DFT results

| Crystal | Symmetry | System | Theory | Remark | Theoretical minimum direct energy gap [eV] | experimental value |
|---|---|---|---|---|---|---|
| KLiTa₂O₆ | No. 65 | - | HSE06@PBE | - | 4.206 | - |
| Sr-åkermanite (strontium magnesium disilicate) | No. 113 | - | HSE03 | - | 6.341 | - |
| Al₂PSb | No. 115 | ε_[100] = +2.4%, uniaxial | GW (G₀W₀@PBE) | - | 1.087 | - |
| Na2TaNbO6 | P4/mmm | - | DFT-PBE | - | 2.019 | - |
| NbSeI₂ | - | 2D slab | DFT-PBEsol | doubtful | 0.620 | - |
| NaLiAl₂O₄ | No. 12 | shear strain of +1.2% between the [001] and [010] directions | HSE06@PBE | - | 7.439 | - |
| Cd₂ZnS₃ | No. 44 | - | PBEsol+D3(BJ) | - | 1.072 | - |
| KLaTi2O6 | Amm2 | +3.6% shear strain between [001] and [100] | DFT-HSE06 | - | 3.948 | - |
| Ba₃HfZr₂O₉ | No. 65 | - | DFT-PBEsol | - | 3.482 | - |
| SiO₂ (silicon dioxide) | No. 139 | external pressure of 12 GPa | DFT-PBEsol | - | 5.516 | SiO2 (P42/mnm) at ambient pressure: optical gap = 8.75 eV (single crystal, 290 K, optical absorption threshold) |
| Sn₂SbAsTe₅ | No. 156 | - | rev-vdW-DF2 | doubtful: the gap is so narrow that the bands may be crossed or inverted | 0.126 | - |
| YNbO₄ (yttrium niobate) | No. 115 | - | GW (G₀W₀@PBE) | - | 3.211 | YNbO4 (monoclinic fergusonite, C2/c): band gap = 4.55 eV (powder, UV-vis diffuse reflectance) |
| OsGe | No. 198 | (111)-plane biaxial strain: +1.6% | DFT-PBE | - | 0.305 | - |
| LuScSi₂Se₇ | No. 5 | external pressure of 8 GPa | r2SCANh | - | 2.006 | - |
| BaPbHf₂O₆ | No. 123 | - | GW (G₀W₀@PBE) | - | 4.378 | - |
| α-molybdic oxide | - | - | r2SCAN+rVV10 | - | 2.971 | MoO3 (orthorhombic alpha-MoO3, Pnma): smallest direct gap = 3.2 eV (nanostructure, diffuse reflectance spectroscopy) |